Computed values

When a FrLuS₂(11-20) slab in R-3m (9.9 Å thick film) is calculated with r2SCAN+SOC, the CBM depth below vacuum is 1.7 eV. We ran r2SCAN on a RuZnO₄(001) slab in P2/c (7.5 Å thick film) (remark: doubtful: the gap is so narrow that the bands may be crossed or inverted) and found that its calculated minimum direct band gap is 0.190 eV. When a neutral Cl-on-S antisite in a sheet of AlSCl (36-atom cell) is calculated with HSE06 (remark: doubtful), the net magnetic moment of the simulation cell (spin only) is 1 μ_B. When Sb substituting for Te (site 3 of 3) in Ba2MnTe3 in Pnma (1 in 24) is calculated with WC (remark: not the ground state), the net magnetic moment of the simulation cell (spin only) is 39 μ_B and the maximum spin magnetic moment on a single atom is 4.358 μ_B. We ran PET-OMAD-S (machine-learned potential) on Ca₄GeTe₅ in I4 and found that its VRH shear modulus G is 25.08 GPa, its Hill-averaged Young's modulus is 61.49 GPa, its elastic stiffness c11 is 87.94 GPa, its elastic stiffness c12 is 17.98 GPa, its elastic stiffness c13 is 9.00 GPa and its elastic stiffness c33 is 88.71 GPa. We ran r2SCAN on the point defect Ni_Zn (site 2 of 2) in 4H-ZnS (1 out of 16) and found that its net magnetic moment of the simulation cell (spin only) is 2 μ_B and its maximum spin magnetic moment on a single atom is 1.379 μ_B. When a two-dimensional (2D) nanosheet of TeSe₂ in C2 (thickness of 3 layers) is calculated with rVV10, the calculated band gap is 0.8 eV. When the neutral point defect Vac_Cu (site 4 of 7) in Pd₂Cu₁₃ in P-1 (30-atom simulation cell) is calculated with BEEF-vdW, the mean density of states in a window of roughly ±0.4 eV centred on EF is 0.307 states/eV per atom. We ran r2SCAN on a (100) film of K2PdS2 (about 9 Å thick, with Na for the outermost K) and found that its mean density of states in a window of roughly ±0.2 eV centred on EF is 0.196 states/eV per atom. When the (010) surface of SnGeSeTe in Cc (4.2 Å film) is calculated with LDA, the VBM depth below vacuum is 4.9 eV. When an IrCo₂Al(110) slab in P4/mmm (7.4 Å thick film) is calculated with HSE06, the calculated band gap is 0.0 eV. When a V₅Mo₄Rh(110) slab in P4/mmm (6.4 Å thick film) is calculated with HSE12, the WF is 4.8 eV. We ran r2SCAN on Ba₃Hg₁₀In in C2/m and found that its mean density of states in a window of roughly ±0.4 eV centred on EF is 0.485 states/eV per atom. When LaZrGe in I4/mmm is calculated with r2SCAN, the lattice parameter a is 4.288 Å and the c is 16.64 Å. When a (001) thin film of NiAu₂ (~13 Å thick) is calculated with HSE06, the mean density of states in a window of roughly ±0.2 eV centred on EF is 0.263 states/eV per atom, the spin polarisation in the vicinity of the Fermi level is -5.51 % and the maximum spin magnetic moment on a single atom is 0.996 μ_B. When Si substituting for C in Ti2C in I41/amd (1 in 8) is calculated with OFR2, the mean density of states in a window of roughly ±0.4 eV centred on EF is 0.604 states/eV per atom. When the neutral point defect Vac_Te (site 2 of 8) in WTiMo₂Te₈ in P1 (24-atom cell, chemical potentials of the pure elements) is calculated with rev-vdW-DF2 (remark: doubtful: it includes the strain energy of another functional's geometry), the ΔEf is 1.6 eV. When Zn substituting for Ga in CuGaSiSe4 in I-4 (1 in 5) is calculated with r2SCAN, the lattice parameter a is 5.636 Å, the c is 10.26 Å, the doped-site bond distance d_avg, averaged over the 4 nearest neighbours is 2.448 Å and the relative change in volume per atom is 0.081 %. When the (11-20) surface of Li4SrBi2 in R-3m (4.8 Å film) is calculated with r2SCAN, the CBM depth below vacuum is 2.5 eV. When a ScCuOS(101) slab in P4/nmm (9.9 Å thick film) is calculated with PBEsol, the surface energy is 0.6 J/m2. We ran revTPSS on a neutral Mo-on-Ta antisite in Ta2MoN3 in P-6m2 (24-atom cell, from the pure elements) (remark: doubtful: it includes the strain energy of another functional's geometry) and found that its ΔEf is 1.5 eV. We ran r2SCAN+SOC on the neutral point defect Yᵢ in LaY₂In₆ in P6/mmm (27-atom simulation cell) and found that its mean density of states in a window of roughly ±0.4 eV centred on EF is 0.496 states/eV per atom. We ran WC on a Mg₄La₂AuAg(110) slab in Amm2 (8.0 Å thick film) and found that its mean density of states in a window of roughly ±0.2 eV centred on EF is 0.846 states/eV per atom. We ran MACE-MPA-0 (machine-learned potential) on ZnCd₃O₈ in R-3 and found that its ΔHf is -0.7 eV/atom. When a Ga₂GeBi(110) slab in I-42d (10.6 Å thick film) is calculated with r2SCAN+SOC, the WF is 4.4 eV. When the (010) surface of KNO2 in P21/c (14.3 Å film) is calculated with PBEsol, the VBM depth below vacuum is 5.1 eV. When the neutral point defect Ti_Pd in Ti₆PdIn in Pm-3 (32-atom simulation cell) is calculated with r2SCAN, the mean density of states in a window of roughly ±0.4 eV centred on EF is 1.331 states/eV per atom. When Sc₂Ni₁₂P₇ in P-6 is calculated with HSE06, the mean density of states in a window of roughly ±0.4 eV centred on EF is 0.356 states/eV per atom. We ran LDA on a NiBi₃(010) slab in Pnma (10.2 Å thick film) and found that its calculated band gap is 0.0 eV. In the lab, bulk NiBi3 (Pnma) shows a band gap of 0 eV (a metal, no gap). We ran HSE06 on a Ba₂CaS₃(100) slab in Immm (8.6 Å thick film) and found that its surface energy is 0.7 J/m2. When a neutral Na vacancy (7-fold site) in Na2HSI in P21/m (40-atom cell, from the pure elements) is calculated with PBEsol, the ΔEf is 3.5 eV. When MgHfPtPd in F-43m is calculated with r2SCAN, the mean density of states in a window of roughly ±0.2 eV centred on EF is 0.492 states/eV per atom and the mean carrier speed at the Fermi energy is 6.582 10⁵ m/s.